We ran HSE03 on the (100) surface of Ba2AgSbO6 (space group I4/m) (11.2 Å film) (remark: doubtful: it includes the strain energy of another functional's geometry) and found that its surface energy per unit area is 0.92 J m-2.

We ran MS-PBEl on the (001) surface plane of tetragonal Rh2Ru (space group I4/mmm) (17.0 Å film) and found that its work function Φ is 4.72 eV.

We ran rev-vdW-DF2 on rhombohedral TiZr2S3Se3 (space group R3) and found that its energy at which optical absorption first reaches 10 per micrometre is 1.048 eV, its spectral reflectance at 589 nm is 40.54 %, its index of refraction at 589 nm is 2.317, its Im(ñ) at 589 nm is 2.141, its index of refraction at 193 nm is 1.482 and its Im(ñ) at 193 nm is 1.762.

When O substituting for N (site 3 of 4) in Sc7AlN8 (space group P2/m) (1 in 16) is calculated with PBEsol, the computed E_gap (HOMO-LUMO) is 0.000 eV.

We ran r2SCAN+SOC on tetragonal SnNbHf (space group I4/mmm) and found that its near-Fermi-level density of states (DOS, window half-width ≈ 0.2 eV) is 0.457 states/eV per atom.

We ran r2SCAN on the (010) surface plane of orthorhombic NiCoAs (space group Pnma) (3.5 Å film) and found that its work function Φ is 4.45 eV.

When Pd4Ge (space group Cmmm) is calculated with r2SCAN, the near-Fermi-level density of states (DOS, window half-width ≈ 0.2 eV) is 0.396 states/eV per atom.

When triclinic Cu4PtCo2 (space group P1) is calculated with MACE-MPA-0 (machine-learned potential), the bulk modulus B is 158 GPa.

When the (110) surface plane of cubic BiInMg (space group F-43m) (9.9 Å film) is calculated with PET-OMAD-S (machine-learned potential), the surface energy per unit area is 0.44 J m-2.

We ran r2SCAN on scandium incorporated on the zirconium sublattice (Sc_Zr) (site 1 of 2) in rhombohedral TaZr4Hf3N8 (space group R-3m) (1 in 8) and found that its substitution energy is -0.89 eV.

We ran HSE06 on tetragonal ZrTiHf2O8 (space group I-4) and found that its computed band gap is 5.10 eV.

When a neutral aluminum vacancy (V_Al) in monoclinic AlGaIn2P4 (space group Pc) (32-atom cell) is calculated with LDA (remark: doubtful: a label or description may not fit the structure that was computed), the computed largest energy gap near the Fermi level is 0.491 eV and the computed E_gap (HOMO-LUMO) is 0.000 eV. Experimentally, undoped Al0.25Ga0.25In0.5P (alloy, F-43m) has a band gap of 2.25 eV (disordered alloy, at direct-indirect crossover composition).

We ran PET-OMAD-S (machine-learned potential) on lithium incorporated on the zinc sublattice (Li_Zn) in orthorhombic AlZnY2 (space group Amm2) (1 in 6) and found that its substitution energy is 1.03 eV.

When rhombohedral Zn8Se4TeS3 (space group R3m) is calculated with Stillinger-Weber (force field), the bulk modulus B is 77 GPa.

We ran PBEsol on a neutral silicon vacancy (V_Si) (site 3 of 7) in monoclinic Sn3Ge2Si7 (space group Cm) (36-atom cell, from the pure elements) and found that its defect formation enthalpy ΔHf is 0.10 eV.

When lead incorporated on the arsenic sublattice (Pb_As) in a sheet of SnAsTe3 (1 in 7) is calculated with r2SCAN (remark: doubtful: the cells may differ in a second way, such as a distortion that only some of them made, so their differences needn't come from the stated change), the cell length a is 4.193 Å, the thickness d from the bottommost to the topmost atom is 7.260 Å, the average bond length at the dopant site (6 nearest neighbors) is 3.230 Å and the relative change in area per atom is 2.958 %.

When hafnium incorporated on the scandium sublattice (Hf_Sc) (next to 12 Al, 1 La and 3 Sc) in trigonal Al8Sc3La (space group P3m1) (1 in 9) is calculated with HSE06, the substitution energy is 0.17 eV.

When a two-dimensional (2D) nanosheet of orthorhombic BiNiZr (space group Cmcm) (2 layers) is calculated with BEEF-vdW, the near-Fermi-level density of states (DOS, window half-width ≈ 0.2 eV) is 0.614 states/eV per atom.

When fluorine incorporated on the oxygen sublattice (F_O) in tetragonal BiGd2O2 (space group I4/mmm) (10% F) is calculated with PBEsol, the cell length a is 3.881 Å, the lattice constant c is 13.27 Å, the average bond length at the dopant site (4 nearest neighbors) is 2.367 Å and the ΔV_atom/V_atom is -1.113 %.

We ran PET-OMAD-S (machine-learned potential) on orthorhombic ZnIrY (space group Cmcm) and found that its lowest zone-center optical phonon frequency (negative if imaginary) is 84.81 cm-1.

When neutral antisite tungsten on the molybdenum sublattice (W_Mo) in orthorhombic MoW4Nb2Ta (space group Pmmm) (32-atom cell) is calculated with r2SCAN, the mean radial displacement of the defect's first coordination shell (positive outward) is 0.004 Å and the maximum change in position of a host atom is 0.008 Å.

We ran r2SCAN on orthorhombic AlCuNi2 (space group Pmmm) and found that its formation enthalpy is -0.36 eV per atom. When AlCuNi2 (alloy, Pm-3m) is measured, the formation enthalpy is -155.6 kJ/mol (high-temperature direct reaction calorimetry).

When platinum incorporated on the aluminum sublattice (Pt_Al) in tetragonal Al2MgO4 (space group I4_1/amd) (1 in 8) is calculated with N12, the cell spin magnetic moment is 1 μB and the largest local spin magnetic moment μ_spin is 0.553 μB.

When hafnium incorporated on the niobium sublattice (Hf_Nb) in hexagonal Fe3CrNb2 (space group P6_3/mmc) (1 in 12) is calculated with SevenNet-0 (machine-learned potential), the substitution energy is -0.55 eV.